First-principles data

Task: estimate the DFT-r2SCAN result for RhNiGe4 [P4/mmm].
Answer: V/N 16.1 A^3/atom

Q: What does DFT-r2SCAN give for Sr6CdZr(BO3)6 [R-3]?
A: The V/N is 12.6 A^3/atom.

Task: estimate the r2SCAN+U result for CdNiF6 [R-3].
Answer: V/N 12.2 A^3/atom

Task: estimate the rev-vdW-DF2 result for Mg2In2S5 [P-3m1].
Answer: V/N 22.5 A^3/atom

Task: estimate the DFT-r2SCAN result for α-rhombohedral elemental boron.
Answer: V/N 7.2 A^3/atom
Experimentally, it has a volume of 7.32 Å³/atom (diffraction).

Q: What does vdW-DF-cx give for SnBi2Te4 [R-3m]?
A: The V/N is 33.2 A^3/atom.

Q: What does r2SCAN+rVV10 give for ordered ZnSe0.5S0.5 [P3m1]?
A: The V/N is 20.9 A^3/atom.

Task: estimate the DFT-r2SCAN result for FeSn3 [Cmce].
Answer: V/N 22.8 A^3/atom

Task: estimate the r2SCAN+U result for FeLiF3 [Cmc2_1].
Answer: V/N 11.1 A^3/atom

Q: What does DFT-r2SCAN give for NpGdTe4 [P4mm]?
A: The V/N is 30.2 A^3/atom.

Task: estimate the HSE06+D3 result for ZnCdGe2As4 [I-4].
Answer: V/N 23.0 A^3/atom

Task: estimate the DFT-HSE06 result for Mg6TiO8 [Fm-3m].
Answer: V/N 10.0 A^3/atom

Q: What does DFT-r2SCAN give for Fe3Ni13 [Im-3m]?
A: The V/N is 10.8 A^3/atom.

Task: estimate the r2SCAN+rVV10 result for CaSe [F-43m].
Answer: V/N 34.8 A^3/atom

Task: estimate the DFT-r2SCAN result for Li2CaGeO4 [I-42m].
Answer: V/N 10.8 A^3/atom
As measured, it has a volume of 10.89 Å³/atom (diffraction).

Q: What does DFT-r2SCAN give for Pt2KGe2 [I4/mmm]?
A: The V/N is 22.6 A^3/atom.